Q: What does GW (G₀W₀@r2SCAN) give for Mg3Zn2O5 [R-3m, rhombohedral] (at 4 GPa)?
A: The calculated minimum direct band gap is 5.507 eV.

Task: estimate the MACE-MPA-0 (machine-learned potential) result for WMn2Pt [P4/mmm, tetragonal].
Answer: atomic volume 14 A^3/atom

Task: estimate the DFT (r2SCAN) result for LaAg5 [P6/mmm, hexagonal].
Answer: density of states within about 0.2 eV of the Fermi energy 0.596 states/eV per atom, direction-averaged Drude plasma frequency 4.697 eV, basal-plane Drude plasma energy ħω_p 3.566 eV, ωp ∥ c 6.384 eV, ρ × λ (directional average) 14.80 10⁻¹⁶ Ω m² and product of resistivity and electron mean free path in the ab plane 23.28 10⁻¹⁶ Ω m²

Measurements on Mg2FeH6 (Fm-3m) at ambient pressure find a volume of 7.38 Å³/atom (diffraction).
Task: estimate the DFT (r2SCAN) result for Mg2FeH6 [Fm-3m, cubic] (at 20 GPa).
Answer: atomic volume 6 A^3/atom

Task: estimate the hybrid DFT (HSE06) result for In4B2As3Sb3 [P3m1].
Answer: calculated VBM–CBM gap 0.0 eV

Q: What does DFT (r2SCAN) give for MgInAlSe4 [I-4] (+1.5% biaxial strain in the (110) plane)?
A: The calculated minimum direct band gap is 2.330 eV.

Q: What does rVV10 give for CoB [Pnma, orthorhombic] (+3% shear strain between [001] and [010])?
A: The density of states within about 0.2 eV of the Fermi energy is 0.267 states/eV per atom, the elastic strain energy is 4.477 meV atom⁻¹ and the shearing stress is 6.090 GPa.

Task: estimate the DFT (PBEsol) result for Ta2SiGe [Cmmm, orthorhombic].
Answer: lowest optical phonon frequency at Γ (imaginary shown as negative) -91.94 cm-1